Al5GaN6 (P31m) was studied in HSE06@PBE, where its calculated band gap equals 5.13 eV.
Within HSE03, Al5In3N8 (Cm) is found to have a calculated band gap of 2.61 eV.
Within GGA-PBEsol, the alpha-zirconium(0001) surface (12.8 Å slab) is found to have a calculated band gap of 0.00 eV. Experimentally, bulk Zr (P63/mmc) has a band gap of 0 eV (a metal, no gap).
the TiMoN(100) surface (I-4m2) (4.2 Å slab) was studied in optB88-vdW, where its calculated band gap equals 0.00 eV.
A 2D form of lead bromide (P6_3mc) (3 ML) was studied in HSE03, where its calculated band gap equals 3.27 eV. Measurements on bulk PbBr2 (Pnma) find a band gap of 4.23 eV (from exciton spectrum).
Within PBE0@PBE, the (0001) surface of hexagonal La2O3 (P-3m1) (6.2 Å film) is found to have a calculated band gap of 6.14 eV. In experiments on bulk La2O3 (P-3m1), the band gap is 6.0 eV (indirect, approximate).
Within PBEsol+D3(BJ), Sn3SiGe2O12 (P2) is found to have a calculated band gap of 2.28 eV.
SnGe3Se4 (P2_1/m) was studied in HSE06 hybrid DFT, where its calculated band gap equals 0.86 eV.
Within DFT-LDA, beta-Ga2O3 (C2/m) is found to have a calculated band gap of 2.20 eV. Experiment gives Ga2O3 (C2/m) a band gap of 4.85 eV (β, approximate).
Within GGA-PBE, the fluorite-type nickel disilicide(110) surface (15.2 Å slab) is found to have a calculated band gap of 0.00 eV.
the antifluorite rubidium selenide(111) surface (13.8 Å slab) was studied in HSE06@PBE, where its calculated band gap equals 2.59 eV.
Within HSE06 hybrid DFT, the (001) surface of CsI3 (Pnma) (10.1 Å film) is found to have a calculated band gap of 2.72 eV. In the lab, bulk CsI3 (Pnma) shows a band gap of 1.79 eV (single crystal).
A 2D form of α-zirconium nitride bromide (1 monolayer) was studied in HSE06@PBE, where its calculated band gap equals 3.15 eV.
the InGa2ScN4(11-20) surface (P3m1) (8.4 Å slab) was studied in HSE06 hybrid DFT, where its calculated band gap equals 2.40 eV.
the indium sulfide(0001) surface (R-3c) (8.7 Å slab) was studied in HSE06@PBE, where its calculated band gap equals 2.71 eV. When bulk In2S3 (I41/amd) is measured, the band gap is 2.12 eV (powder, optical characterisation).
the SnGeO4(001) surface (P2_1/c) (10.2 Å slab) was studied in HSE06@PBE, where its calculated band gap equals 2.63 eV.